{"formula": "rocksalt scandium(III) nitride", "sg": "Fm-3m", "xc": "LDA", "volume per atom [Å3/atom]": 10.8, "expt.": "volume = 11.39 Å³/atom (diffraction)"}
{"formula": "mullite-type Bi2Al4O9", "xc": "PET-OMat-S+D3(BJ) (machine-learned potential)", "volume per atom [Å3/atom]": 12.0, "expt.": "volume = 11.90 Å³/atom (diffraction)"}
{"formula": "ordered Mg0.5Cd0.5Al2O4", "sg": "F-43m", "xc": "MACE-MPA-0 (machine-learned potential)", "volume per atom [Å3/atom]": 10.3}
{"formula": "ordered Sn0.5Ge0.25Si0.25O2", "sg": "Cmmm", "case": "-0.75% uniaxial strain along [010]", "xc": "rigid-ion Morse (force field)", "volume per atom [Å3/atom]": 10.3}